Simulation summary

formula  symmetry  case  method  remark  result  observed
SnLi<sub>2</sub>Te<sub>3</sub>  Cm  Cm site ordering  SevenNet-0 (machine-learned potential)  -  B<sub>0</sub> 18 GPa  -
Tl2PdF3Br  Amm2  +6.75% shear strain between [001] and [100]  AM05  -  direction-averaged hole mass m<sub>h</sub> (harmonic mean) 1.065 mₑ; strain energy per atom 1.373 meV/atom; σ<sub>shear</sub> 0.285 GPa  -
Cu<sub>2</sub>AgRu  P2/m  +1.2% equibiaxial strain in (001)  r2SCAN  -  longest center-to-vertex distance in the Cu coordination polyhedron 2.769 Å; strain perpendicular to the (001) plane -0.866 %  -
KRbSe<sub>5</sub>  Cm  -  r2SCAN  -  electron effective mass m* 0.57 mₑ  -
FeCoPtNi  Pmmm  -0.5% biaxial strain in the (001) plane  PBEsol  -  net magnetization 1.4 μB per atom  unstrained Fe0.25Co0.25Ni0.25Pt0.25 (alloy, Fm-3m): saturation moment per atom = 1.456 μB (50 K, isothermal magnetization curve)
Mn<sub>2</sub>CoFe<sub>3</sub>  C2/m  -1.6% equibiaxial strain in (001)  r2SCAN  -  net magnetization 2.1 μB per atom  -
BiAs<sub>2</sub>GaSe<sub>2</sub>Te<sub>4</sub>  Pm  -  rev-vdW-DF2  -  average volume per atom 28 Å3/atom  -
SrSiNbVO<sub>8</sub>  P3  -  HSE06  doubtful: it includes the strain energy of another functional's geometry  formation enthalpy -2.8 eV per atom  -
Ga<sub>3</sub>Cu<sub>3</sub>Ag  I4mm  -  PBEsol  without LO-TO splitting  top zone-centre optical mode 229 1/cm  -
SnGa<sub>2</sub>ZnO<sub>6</sub>  R3  -  mBJ  -  photon energy at which the absorption coefficient reaches 10 μm⁻¹ 5.228 eV; optical reflectivity at a wavelength of 589 nm 8.495 %; n at 589 nm 1.823; extinction coefficient k at 589 nm 0.000; n at 193 nm 2.062; extinction coefficient k at 193 nm 0.328  -
SrCuSeF  P4/nmm  -  PET-MAD-S 1.6 (machine-learned potential)  -  B<sub>0</sub> 66 GPa  -
In<sub>7</sub>P<sub>6</sub>Sb  Cm  -  PET-OMAD-S (machine-learned potential)  -  B<sub>0</sub> 60 GPa  -
SrSiOSe<sub>2</sub>  P2<sub>1</sub>2<sub>1</sub>2<sub>1</sub>  -  r2SCAN  -  calculated band gap 3.9 eV  -
Sn<sub>3</sub>ZrS<sub>4</sub>Te<sub>4</sub>  C2  -  PBEsol  -  average volume per atom 27 Å3/atom  -
TiZr<sub>2</sub>C<sub>2</sub>  P4/mbm  -  PBEsol  -  density of states N(E) averaged over approximately E<sub>F</sub> ± 0.2 eV 0.796 states/eV per atom  -
Ga4S4SeTe  C2/m  -  LDA  -  density of states N(E) averaged over approximately E<sub>F</sub> ± 0.2 eV 0.429 states/eV per atom  -